DFT results

When tetragonal GaAgNiMn(110) (P4mm, #99) (4.0 Å thick) is calculated with GGA-PBE, the net magnetic moment μ is 1.03 μB/atom.

We ran PBE0@PBE on monoclinic TaLaBa2O6 (C2/m, #12) and found that its calculated maximum bandgap in the neighbourhood of the Fermi energy is 6.086 eV and its calculated HOMO-LUMO energy gap ΔE_HL is 6.086 eV.

In experiments on ZnCr2S4 (Fd-3m), the saturation moment per atom is 0.8571 μB (single crystal, in a saturating field, 1.5 K, pulsed-field magnetisation). We ran GGA-PBEsol on spinel zinc thiochromite (Fd-3m, #227) and found that its net magnetic moment μ is 0.86 μB/atom.

We ran GGA-PBEsol on tetragonal Al4Ba (I4/mmm, #139) and found that its density of states within about 0.2 eV of the Fermi energy is 0.269 states/eV per atom.

When orthorhombic NiFeB2(010) (Pmn21, #31) (15.2 Å thick) is calculated with GGA-PBE (remark: doubtful), the electron work function is 4.05 eV.

When rhombohedral ZrHfSe4 (R-3m, #166) is calculated with GGA-PBEsol, the lattice parameter a is 4.947 Å, the unit-cell parameter c is 17.88 Å, the ρ_calc is 7.696 g/cm^3, the average nearest-neighbor distance is 2.661 Å and the minimum interatomic distance is 2.638 Å.

When monoclinic Al7Co(110) (P2/m, #10) (4.8 Å thick) is calculated with r²SCAN (remark: doubtful: it includes the strain energy of another functional's geometry), the specific surface energy is 0.80 J/m^2.

When the (001) surface of tetragonal WSi2 (I4/mmm) (7.8 Å film) is calculated with GGA-PBEsol, the specific surface energy is 2.74 J/m^2.

We ran r²SCAN on the (010) surface of SnGeSb2Te5 (Cm) (6.2 Å film) and found that its CBM depth below vacuum is 3.67 eV.

We ran GGA-PBE on orthorhombic GaScN2(010) (Pmmn, #59) (9.0 Å thick) and found that its ionization potential (IP) is 4.18 eV.

In the lab, SnO2 (P42/mnm) shows an ionisation energy of 8.6 eV. We ran r²SCAN on alpha-PbO2-type tin dioxide(100) (Pbcn, #60) (4.7 Å thick) and found that its ionization potential (IP) is 8.24 eV.

We ran GGA-PBE on a (110)-oriented slab of ZnNi (about 12 Å thick, with manganese in place of the outermost zinc) and found that its average nearest-neighbor distance is 2.499 Å, its geometric thickness (center to center of the outermost atoms) is 9.769 Å and its nearest-neighbor distance between a substituted site and the rest of the film is 2.534 Å.

We ran GGA-PBE on Ga at the Si position in hexagonal NbSiC2 (P63mc, #186) (Ga doping level: 25%) (remark: doubtful) and found that its unit-cell parameter c is 10.95 Å, its average nearest-neighbor distance at the 4-coordinate dopant site is 2.032 Å and its per-atom volume change ΔV/V_0 is 2.442 %.

When monoclinic HfSTe (P21/m, #11) is calculated with PBE+D3(BJ), the calculated VBM–CBM gap is 0.00 eV.

We ran PBE+D3(BJ) on an ultrathin sheet of rhombohedral cadmium chloride (CdCl2) (R-3m, #166) (4-layer) and found that its average nearest-neighbor distance is 2.656 Å, its geometric thickness (center to center of the outermost atoms) is 20.54 Å and its mean interlayer spacing ⟨d⟩ is 5.875 Å.

We ran HSE on tetragonal NbVO4 (I-4m2, #119) and found that its net magnetic moment μ is 0.33 μB/atom.

We ran GLLB-SC on monoclinic antimony trisulfide (Sb2S3) (C2/m, #12) and found that its conduction-band effective mass is 0.51 m₀.

When chalcopyrite AlGaP2(110) (9.6 Å thick) is calculated with GGA-PBEsol, the CBM depth below vacuum is 4.65 eV.

When monoclinic hafnium titanate (HfTiO4) (P21, #4) is calculated with MACE-MPA-0 (machine-learned potential), the average volume per atom is 10.8 Å³/atom.

We ran PET-OMAD-S (machine-learned potential) on an ultrathin sheet of W2MoS3Te3 (remark: doubtful: the cell and its end members may not have kept one structure) and found that its ΔE_mix vs. isostructural 2D MoSTe and 2D WSTe is -2.145 meV atom⁻¹.

When the neutral Hg vacancy in cubic HgBa (Pm-3m, #221) (32-atom simulation cell) is calculated with SCAN, the density of states within about 0.4 eV of the Fermi energy is 0.764 states/eV per atom.

We ran GGA-PBEsol on rhombohedral AlInCaO4(11-20) (R3m, #160) (5.1 Å thick) and found that its average nearest-neighbor distance is 1.943 Å, its film thickness (nucleus to nucleus) is 3.944 Å and its minimum interatomic distance is 1.775 Å.

We ran GFN1-xTB (tight binding) on zinc blende SiGe and found that its bulk modulus is 76 GPa.

When rhombohedral perovskite lanthanum gallate(11-20) (11.1 Å thick) is calculated with PBEsol+D3 (remark: doubtful: it includes the strain energy of another functional's geometry), the specific surface energy is 1.53 J/m^2.